formula & symmetry & case & theory & remark & result & measured \\
\hline
TaNb2N3 & R32 & neutral Nb vacancy, under -1% of biaxial strain in the (0001) plane, 24-atom cell & mBJ & - & net spin magnetic moment per cell 1.004 μ_B; maximum local spin moment 0.173 μ_B & - \\
NaAlI4 & Pnma & Mg substituting for Na, 1 in 4 & HSE06@PBE & - & calculated largest Eg near the Fermi energy 2.622 eV; calculated energy of the lowest unoccupied state relative to the highest occupied state 0.905 eV; net spin magnetic moment per cell 1 μ_B; maximum local spin moment 0.188 μ_B & - \\
Hg2SeTe(11-20) surface & No. 160 & 9.0 Å film & HSEsol & - & calculated direct gap Eg,dir 1.175 eV & - \\
Ni2GaAs & Pmn21 & (100) surface, 5.2 Å film & PBEsol & doubtful: it includes the strain energy of another functional's geometry & surface energy γ 1.52 J/m^2 & - \\
ZrSi2N4 & No. 9 & - & GFN1-xTB (tight binding) & - & average volume per atom 11.7 Å³ per atom & - \\
ScGa2AlN4 & P2/m & - & mBJ & - & average electron effective mass 0.34 m_e & - \\
MoTaS4 & No. 12 & - & r²SCAN+D3(BJ) & - & average interlayer spacing 6.091 angstrom & - \\
Cs4LiAgV2O8 & Cm & - & PET-OMAD-S+D3(BJ) (machine-learned potential) & - & Γ-point frequency of the computational cell's topmost phonon branch 851.6 cm-1; mixing enthalpy with respect to Cmc21 Cs2LiVO4 and Cmc21 Cs2AgVO4 4.117 meV atom⁻¹ & - \\
GeBi2Se2Te2(10-11) surface & No. 166 & 3.6 Å film & PBEsol & - & surface energy γ 0.39 J/m^2 & - \\
Y2O2Te (yttrium oxytelluride) & No. 139 & neutral Te monovacancy, 25-atom cell & HSE06@PBE & - & calculated largest Eg near the Fermi energy 2.199 eV & - \\
W3S4Se2 & Cm & neutral W-on-Se antisite (site 2 of 2), 27-atom cell & rev-vdW-DF2 & - & mean outward NN displacement Δr around the defect -0.033 angstrom; largest displacement magnitude among host-lattice atoms 0.101 angstrom & - \\
AlInSb2 & No. 156 & neutral Al-on-In antisite (site 1 of 3), 36-atom cell & HSE06@PBE & - & calculated largest Eg near the Fermi energy 1.087 eV; calculated energy of the lowest unoccupied state relative to the highest occupied state 1.087 eV & - \\
ZnMg2STe2 & No. 156 & neutral O interstitial, 24-atom cell, from the pure elements & r²SCAN & doubtful: a reported test of magnetic order or of stability may not show what is said of it & defect formation enthalpy ΔHf -2.26 eV & - \\
WSiC2 & No. 156 & Sb incorporated on the W sublattice (site 1 of 2), 1 in 8 & PBEsol & - & unit-cell parameter a 3.112 angstrom; c-axis lattice parameter 11.11 angstrom; doped-site bond distance d_avg, averaged over the 4 nearest neighbours 2.222 angstrom; relative change in volume per atom 1.655 % & - \\
In2TeSe & No. 8 & two-dimensional crystal, 2 layers & rev-vdW-DF2 & doubtful & ionization energy 5.56 eV & - \\
MoWN2 & P-6m2 & Sn substituting for Mo (site 1 of 2), 11.1% Sn & r²SCAN+rVV10 & - & density of electronic states g(E) within roughly 0.4 eV on either side of the Fermi level 0.397 states/eV per atom & - \\
LaAgMg2 & No. 225 & - & PBEsol & - & Γ-point frequency of the computational cell's topmost phonon branch 230.0 cm-1; isotropic Poisson ratio (VRH) 0.337; longitudinal wave velocity of the polycrystalline aggregate 3.718 km s⁻¹; isotropic aggregate VS 1.846 km s⁻¹; Debye temperature from elastic constants 217.0 K & - \\
Ga3InSe4 & No. 156 & Bi incorporated on the Se sublattice (site 3 of 4), 1 in 16 & r²SCAN+D3(BJ) & doubtful: the moment doesn't fit the electron count, so bands are partly filled on this k-mesh & net spin magnetic moment per cell 0.778 μ_B; maximum local spin moment 0.120 μ_B & - \\
BPS4 (boron thiophosphate) & No. 82 & (100) slab, 7.9 Å film & r²SCAN & - & avg. NN distance rNN 1.933 angstrom; z_max − z_min of the slab's atomic positions 8.838 angstrom; smallest interatomic separation 1.862 angstrom & - \\
Pt4GeSi & No. 65 & Sb incorporated on the Ge sublattice, 1 in 4 & PBE & - & substitutional energy 0.90 eV & - \\
CuBa2O2Cl & No. 166 & Cd incorporated on the Cu sublattice, 1 in 4 & PBEsol & - & unit-cell parameter a 4.216 angstrom; c-axis lattice parameter 28.84 angstrom; doped-site bond distance d_avg, averaged over the 2 nearest neighbours 2.121 angstrom; relative change in volume per atom 1.823 % & - \\
Zn3SSe2 & P63mc & - & PBE & - & calculated E_gap 1.32 eV & - \\
CdI2-type palladium ditelluride & - & - & rev-vdW-DF2 & - & calculated E_gap 0.00 eV & band gap = 0 eV (C6, a metal, no gap) \\
Sc4YN5 & No. 12 & neutral N monovacancy (next to 4 Sc and 2 Y), 30-atom cell, from the pure elements & PET-OMat-S+D3(BJ) (machine-learned potential) & - & defect formation enthalpy ΔHf 3.70 eV & - \\
Al2Ga2GeO8 & No. 12 & neutral Ga-on-Al antisite, 26-atom cell, from the pure elements & PBEsol & - & defect formation enthalpy ΔHf 3.04 eV & - \\
PdPt3S4 & Fmmm & - & r²SCAN & - & unit-cell parameter a 6.991 angstrom; b-axis length 6.991 angstrom; c-axis lattice parameter 12.26 angstrom & - \\
NbSSe & - & two-dimensional crystal & PBEsol & - & unit-cell parameter a 3.362 angstrom; thickness excluding van der Waals radii 3.220 angstrom & - \\
SnTiS4 & No. 12 & - & PBE+D3(BJ) & - & unit-cell parameter a 12.68 angstrom; b-axis length 3.523 angstrom; c-axis lattice parameter 6.244 angstrom; crystal density 3.990 g/cc; avg. NN distance rNN 2.467 angstrom; lattice angle β of the conventional cell 118.4 ° & - \\
cubic aluminum phosphide(110) surface & - & 7.8 Å film & PBE+D3(BJ) & - & electron affinity 4.37 eV & - \\
CdCl2 (cadmium chloride) & No. 166 & two-dimensional crystal, 1 layer & LDA (VWN) & - & calculated direct gap Eg,dir 3.743 eV & bulk CdCl2 (R-3m): band gap = 6.4 eV (single crystal, near-normal-incidence reflectance) \\
Ba2ZrTiO6 & P4mm & - & PBEsol & - & unit-cell parameter a 5.747 angstrom; c-axis lattice parameter 4.180 angstrom; crystal density 6.130 g/cc; avg. NN distance rNN 2.139 angstrom; average distance from Ba to its 12 nearest neighbors 2.903 angstrom & - \\
TaNb3N4 & Imm2 & neutral Nb vacancy (site 2 of 2), 32-atom cell & PBEsol & - & density of electronic states g(E) within roughly 0.4 eV on either side of the Fermi level 0.262 states/eV per atom & - \\